First-principles data

VNi2Zn3 (space group P4/mmm), in the unit cell of NbNi2Zn3 by HISS => calculated E_gap 0.0 eV
Mn4Co2PdNi (space group Amm2) by r2SCAN => E_form -0.3 eV per atom
BaMnOsO6 (space group P-31m) by TASK => magnetic moment per atom 0.3 μB/atom
InMnI3 (space group C2/m) by TM => magnetic moment per atom 1.0 μB/atom
Eu2Zn2GeSn (space group P-6m2) by PBEsol+SOC => magnetic moment per atom 2.3 μB/atom
Pd2AuTl (space group P42/mmc) by WC => calculated E_gap 0.0 eV
Pd10CdGaAs2 (space group Pmmm), +0.5% biaxial strain in the (100) plane by r2SCAN => maximum first-shell Cd–neighbour separation r_max 2.894 Å, strain component in the direction normal to (100) -0.606 %
Cd2Zn4SeTe5 (space group P3m1) by r2SCAN => C33 92.15 GPa, C44 17.12 GPa, Voigt-Reuss-Hill Poisson ratio ν_VRH 0.312, polycrystalline longitudinal elastic wave velocity v_l 3.624 km s⁻¹, polycrystalline shear wave velocity 1.893 km s⁻¹, Debye temperature from elastic constants 204.2 K
GdGa2 (space group P6/mmm) by r2SCAN-L => density of states within about 0.2 eV of the Fermi energy 0.420 states/eV per atom, mean Fermi velocity ⟨v_F⟩ 5.652 10⁵ m/s, spin polarization near E_F -9.77 %, maximum atom-resolved spin moment 6.814 Bohr magnetons
MgCuO2 (space group I4mm) by vdW-DF3-opt2 => density of states within about 0.2 eV of the Fermi energy 0.189 states/eV per atom, mean Fermi velocity ⟨v_F⟩ 6.337 10⁵ m/s, C11 268.9 GPa, C12 72.49 GPa, C13 2.90 GPa, C33 25.57 GPa
orthorhombic LaInO3 (space group Pnma), -1.2% biaxial strain in the (001) plane by r2SCAN => lattice constant a 5.886 Å, unit-cell edge length b 8.159 Å, lattice constant c 5.804 Å, ρ 7.190 g/cm³, average distance from each atom to its closest neighbor 2.207 Å, d_min(La–first shell) 2.380 Å [measured: LaInO3 (orthorhombic perovskite, Pnma): a = 5.722 Å (a, setting, on the paper's own axes)]
H3PO4 (orthophosphoric acid) (space group Cm), P = 4 GPa by r2SCAN+D4 => V/N 8 A^3/atom [measured: H3PO4 (P212121) at ambient pressure: volume 8.41 Å³/atom (295 K, diffraction)]
CO2 (carbon dioxide) (space group Pbcn), P = 1.5 GPa by r2SCAN-L => electron effective mass m* 0.75 mₑ
Ta2MoWSi2C6 (space group Cm), +2.4% equibiaxial strain in (001) by HSE06 => calculated E_gap 0.0 eV
C8H4Cl2N2 (space group C2/c), P = 4 GPa by GLLB-SC => calculated E_gap 3.0 eV
ZnInGaSe2Te2 (space group C2) by HSE06 (remark: doubtful) => electron effective mass m* 0.22 mₑ
La2Ni3MnSi4 (space group P-4m2) by HSE06 => V/N 17 A^3/atom
hcp Ru (space group P63/mmc), +1.5% uniaxial strain along [11-20], other dimensions held by GFN1-xTB (tight binding) => E_strained − E_unstrained 4.265 meV atom⁻¹, uniaxial stress (tension positive) 5.597 GPa
Ag15P4S16Cl3 (space group I-43d), +3% equibiaxial strain in (110) by PET-OMAD-S (machine-learned potential) (remark: doubtful: the cells may differ in a second way, such as a distortion that only some of them made, so their differences needn't come from the stated change) => E_strained − E_unstrained 4.086 meV atom⁻¹, mean in-plane stress (negative in compression) 1.533 GPa
Mn2N (dimanganese nitride) (space group Pnnm), +1% equibiaxial strain in (001) by r2SCAN => maximum first-shell N–neighbour separation r_max 1.999 Å, strain component in the direction normal to (001) -0.436 %
cubic TiS2 (space group Fd-3m), -2% biaxial strain in the (110) plane by PET-OMAD-S+D3(BJ) (machine-learned potential) => E_strained − E_unstrained 5.492 meV atom⁻¹, mean in-plane stress (negative in compression) -2.618 GPa
Rh2AgGe (space group Pm-3m) by SCAN+rVV10 => calculated E_gap 0.0 eV
YLuBi (space group P4/nmm), in the unit cell of YLuSb by r2SCAN => calculated E_gap 0.0 eV
Ca2Ir3As4 (space group P4mm) by MS2 (remark: doubtful) => density of states within about 0.2 eV of the Fermi energy 0.388 states/eV per atom